Simulation summary

| Compound | Symmetry | System | experiment | Functional | Result |
|---|---|---|---|---|---|
| rhombohedral AuF6Rb | R-3 | biaxially strained by -0.5% in the (0001) plane | unstrained AuF6Rb (R-3): a = 7.638 Å (powder X-ray diffraction) | HSE06 | lattice constant a 7.763 Å; lattice constant c 7.769 Å; density 4.871 g/cm³; shortest distance from Rb to its first shell of neighbours 3.021 Å; longest distance from Rb to its first shell of neighbours 3.148 Å |
| tetragonal Cu2NiTi | P4/nmm | - | - | r2SCAN | lattice constant a 3.073 Å; lattice constant c 10.52 Å; density 7.816 g/cm³; mean distance to the nearest neighbour 2.486 Å; shortest distance from Ni to another atom 2.482 Å |